{"compound": "Os4LaSb12", "space_group": "#204", "method": "BEEF-vdW", "energy of formation [eV/atom]": -0.1}
{"compound": "NaCl-type thorium monosulfide", "method": "LDA", "energy of formation [eV/atom]": -2.0, "experiment": "formation enthalpy = -94.5 kcal/mol, or -2.05 eV/atom (single crystal, 298 K)"}
{"compound": "CrB-type nickel monoboride", "system": "structure relaxed at the r²SCAN level", "method": "RPA", "energy of formation [eV/atom]": -0.2, "experiment": "formation enthalpy = -46.4 kJ/mol, or -0.24 eV/atom (orthorhombic, 298 K)"}
{"compound": "La2O2(SO4)", "space_group": "C2/c", "method": "vdW-DF3-opt2", "energy of formation [eV/atom]": -2.9}
{"compound": "In2EuAs2", "space_group": "#194", "method": "r²SCAN0", "energy of formation [eV/atom]": -0.9}
{"compound": "monoclinic copper(II) fluoride", "method": "r²SCAN", "energy of formation [eV/atom]": -1.8, "experiment": "formation enthalpy = -538.9 kJ/mol (monoclinic, 298 K)"}
{"compound": "tolbachite (copper(II) chloride)", "method": "BLYP", "remark": "it relaxed far from the starting structure", "energy of formation [eV/atom]": -0.6, "experiment": "formation enthalpy = -220.1 kJ/mol (298 K)"}
{"compound": "Cr2Sr3O8", "space_group": "#166", "method": "BLYP", "energy of formation [eV/atom]": -2.7}
{"compound": "Cs2HgSe2", "space_group": "Pbam", "method": "GGA-PBE", "energy of formation [eV/atom]": -0.9}
{"compound": "potassium telluride (K2Te)", "space_group": "#225", "method": "RPBE", "energy of formation [eV/atom]": -1.0}
{"compound": "CsCdInTe3", "space_group": "C2/c", "method": "rev-vdW-DF2", "energy of formation [eV/atom]": -0.6}
{"compound": "indium(I) bromide (InBr)", "space_group": "#63", "method": "rev-vdW-DF2", "energy of formation [eV/atom]": -0.7, "experiment": "formation enthalpy = -173.6 kJ/mol (298 K)"}
{"compound": "D022 TaPd3", "space_group": "I4/mmm", "method": "PET-OMATPES (a learned potential that was trained on r²SCAN), at its own relaxed structure and not DFT's", "energy of formation [eV/atom]": -0.5, "experiment": "formation enthalpy = -144.4 kJ/mol (direct synthesis calorimetry at 1473 K)"}
{"compound": "Ag4V2O7", "space_group": "Pbca", "method": "r²SCAN", "energy of formation [eV/atom]": -1.5}
{"compound": "hexagonal Mn5Si3", "space_group": "P63/mcm", "method": "r²SCAN+D3", "energy of formation [eV/atom]": -0.4, "experiment": "formation enthalpy = -242 kJ/mol (298 K)"}
{"compound": "B2 ScPt", "space_group": "Pm-3m", "method": "r²SCAN", "energy of formation [eV/atom]": -1.3, "experiment": "formation enthalpy = -209.6 kJ/mol"}
{"compound": "SnIrMn", "space_group": "#216", "method": "MACE-MPA-0 (a learned potential that was trained on PBE), at its own relaxed structure and not DFT's", "energy of formation [eV/atom]": -0.1}
{"compound": "C15 Fe2Zr", "method": "rev-vdW-DF2", "energy of formation [eV/atom]": -0.3, "experiment": "formation enthalpy = -75 kJ/mol (298.15 K, value recommended from a review of earlier thermodynamic measurements)"}
{"compound": "lithium borohydride (LiBH4)", "space_group": "#62", "method": "optB88-vdW", "energy of formation [eV/atom]": -0.4, "experiment": "formation enthalpy = -184.7 kJ/mol (powder, 298.15 K, calorimetry of hydrolysis in aqueous HCl)"}
{"compound": "antifluorite Mg2Ge", "space_group": "Fm-3m", "method": "GGA-PBEsol", "energy of formation [eV/atom]": -0.3, "experiment": "formation enthalpy = -115 kJ/mol (298 K, derived from thermodynamic data)"}
{"compound": "AuLa", "space_group": "#62", "method": "B3LYP", "energy of formation [eV/atom]": -1.0}
{"compound": "SmScO3", "space_group": "Pnma", "method": "rVV10", "energy of formation [eV/atom]": -3.7}
{"compound": "BaLiB9O15", "space_group": "#167", "method": "r²SCAN", "energy of formation [eV/atom]": -2.7}
{"compound": "A15 Nb3Pb", "space_group": "Pm-3n", "method": "rVV10", "energy of formation [eV/atom]": 0.2, "experiment": "formation enthalpy = -41.6 kJ/mol, or -0.1078 eV/atom (high-temperature direct synthesis calorimetry)"}
{"compound": "rock-salt potassium chloride", "method": "revTPSS", "energy of formation [eV/atom]": -2.0, "experiment": "formation enthalpy = -436.5 kJ/mol, or -2.262 eV/atom (298 K)"}
{"compound": "Ba3NiTa2O9", "space_group": "P-3m1", "method": "r²SCAN, corrected for spin-orbit coupling", "energy of formation [eV/atom]": -3.1}
{"compound": "ZnTm", "space_group": "#221", "method": "HSEsol", "energy of formation [eV/atom]": -0.4}
{"compound": "ZrB12", "space_group": "Fm-3m", "method": "r²SCAN+D4", "energy of formation [eV/atom]": -0.2}
{"compound": "BiCu3S3", "space_group": "P212121", "method": "PBE0", "energy of formation [eV/atom]": -0.3, "experiment": "formation enthalpy = -209.9 kJ/mol (powder, 298 K, EMF with solid electrolyte)"}
{"compound": "Ni2MnIn", "space_group": "Fm-3m", "method": "r²SCAN+rVV10", "energy of formation [eV/atom]": -0.2, "experiment": "formation enthalpy = -97.99 kJ/mol (298 K, direct reaction calorimetry)"}
{"compound": "Au3Hf", "space_group": "#59", "method": "GGA-PBE", "energy of formation [eV/atom]": -0.5}
{"compound": "YCsTe3O8", "space_group": "#148", "method": "revPBE+D3", "energy of formation [eV/atom]": -1.7}